{"formula": "chalcopyrite-type P2SiZn", "case": "-1.6% (001) biaxial strain", "xc": "PBEsol", "volume [Å³ per atom]": 18.4}
{"formula": "Co-Pt-Ni compound CoPt2Ni", "sg": "#123", "xc": "r²SCAN", "volume [Å³ per atom]": 13.3}
{"formula": "Sc-Ir-Zn compound Sc4Ir2Zn", "sg": "#166", "xc": "r²SCAN", "volume [Å³ per atom]": 19.1}
{"formula": "strontium gold tin selenide (SrAu2SnSe4)", "sg": "#23", "xc": "MACE-MPA-0 (machine-learned potential)", "remark": "doubtful: it relaxed to a cell whose proportions differ from the given one's by over 8%", "volume [Å³ per atom]": 29.9}
{"formula": "chalcopyrite AlCuS2", "case": "-2% (110) biaxial strain", "xc": "MACE-MPA-0 (machine-learned potential)", "volume [Å³ per atom]": 18.4, "experimental value": "unstrained AlCuS2 (I-42d): volume 18.38 Å³/atom (diffraction)"}
{"formula": "Au-In compound Au6In5", "sg": "#12", "case": "[100] axis strained uniaxially by -1.5%", "xc": "r²SCAN", "volume [Å³ per atom]": 21.1}
{"formula": "Sc-Pt-Cu compound Sc2PtCu2", "sg": "#139", "case": "[110] axis strained uniaxially by -0.8%", "xc": "PET-OMat-S (machine-learned potential)", "volume [Å³ per atom]": 16.3}
{"formula": "SeSn2TaTe7V", "sg": "#6", "case": "under 2 GPa", "xc": "vdW-DF2", "volume [Å³ per atom]": 32.1}
{"formula": "Zr-Au-Sn compound Zr6AuSn", "sg": "#200", "xc": "PET-OMAD-S (machine-learned potential)", "volume [Å³ per atom]": 20.8}
{"formula": "K2SSe3SrZn2", "sg": "#1", "case": "P1 configuration, 44% heteroatomic pairs", "xc": "HSE06", "volume [Å³ per atom]": 28.3}
{"formula": "AsLi3O4", "sg": "#218", "xc": "SevenNet-0 (machine-learned potential)", "volume [Å³ per atom]": 10.8}
{"formula": "lead cadmium tin selenide (PbCd2SnSe4)", "sg": "#47", "xc": "PBEsol", "volume [Å³ per atom]": 24.8}
{"formula": "VMo3", "sg": "Fm-3m", "case": "at 5 GPa", "xc": "PBEsol", "volume [Å³ per atom]": 14.4}
{"formula": "W", "sg": "Fd-3m", "xc": "EAM (force field)", "volume [Å³ per atom]": 16.9, "experimental value": "W (Im-3m): volume 15.85 Å³/atom (298 K, diffraction)"}
{"formula": "C6H5NO2", "sg": "#2", "case": "under 2 GPa", "xc": "HSE06+D3", "remark": "doubtful: two programs disagree under rVV10", "volume [Å³ per atom]": 8.6, "experimental value": "C6H5NO2 (P-1) at ambient pressure: volume 9.83 Å³/atom (293 K, diffraction)"}
{"formula": "NbAl2Co", "sg": "I4/mmm", "case": "spins alternating (001) planes", "xc": "PBEsol", "volume [Å³ per atom]": 14.3}
{"formula": "C34H42N6NiS4", "sg": "#2", "xc": "LDA", "remark": "doubtful: the cell isn't fully relaxed", "volume [Å³ per atom]": 9.2, "experimental value": "volume 10.96 Å³/atom (296 K, diffraction)"}
{"formula": "orthorhombic BaSi2", "xc": "PET-OMAD-S+D3(BJ) (machine-learned potential)", "volume [Å³ per atom]": 26.3, "experimental value": "volume 29.03 Å³/atom (diffraction)"}
{"formula": "FITeZr", "sg": "#160", "xc": "HSE06+D3(BJ)", "volume [Å³ per atom]": 23.6}
{"formula": "Sr-Zn-Ga-Sn compound Sr2Zn4Ga3Sn", "sg": "#115", "case": "-2.4% (110) biaxial strain", "xc": "r²SCAN", "volume [Å³ per atom]": 20.6}
{"formula": "Zr-Ni-Au compound Zr2NiAu", "sg": "#26", "xc": "PET-OMat-S (machine-learned potential)", "volume [Å³ per atom]": 18.7}
{"formula": "C6H8Cl2N2Ni", "sg": "P2/c", "xc": "r²SCAN+rVV10", "volume [Å³ per atom]": 10.7}
{"formula": "Al2C2N3V3", "sg": "#160", "case": "-1% (10-10) biaxial strain", "xc": "r²SCAN", "volume [Å³ per atom]": 8.6}
{"formula": "Cd3SSe2TeZn", "sg": "#38", "xc": "B1WC", "volume [Å³ per atom]": 27.0}